Computed values

According to mTASK, rhombohedral antimony triiodide (lattice parameters and atomic positions from r2SCAN+rVV10) has a computed band gap of 2.74 eV. As measured, SbI3 (R-3) has a band gap of 2.1 eV (single crystal, 295 K, optical absorption).
At the r2SCAN0 level, barium magnesium fluoride [Cmc2₁] shows a volume of 14.3 Å³ per atom. Measurements on it find a volume of 14.47 Å³/atom (150 K, diffraction).
According to vdW-DF-cx, antifluorite Na2S [Fm-3m] has an elastic constant C33 of 52.8 GPa, an elastic constant C44 of 17.0 GPa and an elastic constant C66 of 17.0 GPa. As measured, it has a C44 of 21.3 GPa (antifluorite).
According to r2SCANh, sodium indate [R3̄m] (structure relaxed at the r²SCAN level) has a computed band gap of 3.47 eV. Measurements on it find a band gap of 3.9 eV (powder).
According to r2SCAN0, brucite magnesium hydroxide [P3̄m1] (remark: of the electrons alone, at long wavelengths) has a refractive index of 1.54 and a birefringence of 0.0142. As measured, Mg(OH)2 (P-3m1) has a refractive index of 1.58 (brucite, at 589 nm) and a size of the birefringence of 0.02 (brucite, single crystal, at 589 nm).
According to B3LYP, Magnéli phase W₁₀O₂₉ has a spin moment of W of 0.00 μB.
According to revTPSS, NiWO4 [P2/c] (remark: in its own antiferromagnetic order) has a net moment of 0.00 μB per atom.
According to HSEsol, strontium magnesium fluoride [P2₁] has a computed band gap of 9.09 eV.
According to PBE0, modified-fluorite ruthenium dioxide has a lattice constant a of 4.849 Å. Experiment gives it a = 4.859 Å (time-of-flight neutron powder diffraction).
According to DFT-r2SCAN, YNiAl [P6̄2m] has an energy of formation of -0.59 eV per atom.
At the r2SCAN0 level, chalcopyrite copper indium telluride (lattice parameters and atomic positions from r2SCAN+rVV10) shows a computed band gap of 1.85 eV. As measured, it has a band gap of 0.95 eV.
At the PBE+U level, zircon-type yttrium chromate(V) shows an isotropic shear modulus of 45.5 GPa, an isotropic Young's modulus of 121 GPa, an isotropic Poisson's ratio of 0.335, an elastic constant C11 of 194 GPa, an elastic constant C12 of 60.6 GPa and an elastic constant C13 of 83.5 GPa.
At the B3LYP level, cobalt niobate [Pbcn] shows a computed band gap of 3.99 eV.
At the DFT-r2SCAN level, huntite-type YAB shows a lattice constant a of 9.281 Å and a lattice constant c of 7.222 Å. In experiments on it, a = 9.295 Å.
According to r2SCANh, B2 YCu has a volume of 20.9 Å³ per atom.
At the B3LYP level, K₂Mn(SO₄)₂·2H₂O [P1̄] shows a computed band gap of 5.93 eV.